We ran PBEsol+SOC on Mg7 P1 Te8 (Fmm2) (close pair) (remark: doubtful: it includes the strain energy of another functional's geometry) and found that its pair interaction energy (negative = attractive) is -1.159 eV.
We ran r2SCAN on the (110) face of Cr1 Ir1 Ti1 Zn1 (F-43m) (4.3 Å film) (remark: doubtful) and found that its magnetic moment per atom is 0.86 μ_B/atom.
When Pd1 Sm1 Zn1 (P-62m) is calculated with HSE06, the D(E) averaged from about 0.2 eV below to about 0.2 eV above EF is 0.872 states/eV per atom, the spin polarisation near the Fermi level is 56.51 % and the highest spin magnetic moment among all atomic sites is 5.492 μB.
When the (100) face of Nb2 Pt5 Rh5 (C2/m) (5.2 Å film) is calculated with r2SCAN, the mean NN distance is 2.641 Å, the z_max − z_min of the slab's atomic positions is 4.792 Å and the min. internuclear distance is 2.593 Å.
When the point defect V_Pd (q = 0) in Ge1 Pd2 (I4/mmm) (24-atom cell) is calculated with HSE06, the D(E) averaged from about 0.4 eV below to about 0.4 eV above EF is 0.303 states/eV per atom.
When 1T-TiTe2 (P-3m1) is calculated with LDA, the atomic volume is 25.4 Å^3/atom. In the lab, it shows a volume of 26.76 Å³/atom (diffraction).
We ran r2SCAN+D3(BJ) on the (110) face of Cu2 Hg1 Se2 Si1 Te2 (Fmm2) (5.9 Å film) (remark: doubtful: it includes the strain energy of another functional's geometry) and found that its surface energy σ is 0.49 J m-2.
When the point defect Pb_V in corundum-type V2O3 (1 in 16) is calculated with r2SCAN+rVV10, the D(E) averaged from about 0.4 eV below to about 0.4 eV above EF is 0.412 states/eV per atom, the spin polarisation near the Fermi level is 99.49 %, the M_tot per cell is 29 μB and the highest spin magnetic moment among all atomic sites is 1.722 μB.
We ran PBEsol on a slab cut parallel to the (100) plane of Ba1 Se4 Ti1 Zn1 (about 12 Å thick (on the ordered crystal's own axes), with Te for the outermost Se) and found that its valence band maximum below the vacuum level is 5.67 eV.
We ran PBEsol on Cs2 Te3 (Cmc2_1) (remark: doubtful) and found that its hole conductivity effective mass (directional harmonic mean) is 0.556 m₀.
We ran mBEEF on the (110) face of Br6 K2 Os1 (C2/m) (17.6 Å film) and found that its highest spin magnetic moment among all atomic sites is 1.572 μB.
When the point defect Ge_Hg in beta-HgS (1 in 16) is calculated with HSE06, the substitution energy E_sub is 0.83 eV.
When Ga2 Mg1 Te4 (I-42m) is calculated with PBEsol, the min. optical phonon freq. at Γ (imag. as negative) is 53.17 cm^-1.
We ran HSE06 on Ag1 O3 Ta1 (P4/mbm) and found that its calculated direct band gap is 3.187 eV.
When the point defect Cr_Cu (q = 0) in As1 Cr3 Cu2 S8 (R-3m) (28-atom cell) is calculated with HSE06, the M_tot per cell is 20.03 μB and the highest spin magnetic moment among all atomic sites is 3.137 μB.
We ran LDA on IrNiSe4 (C2/m) and found that its calculated band-gap energy is 0.00 eV.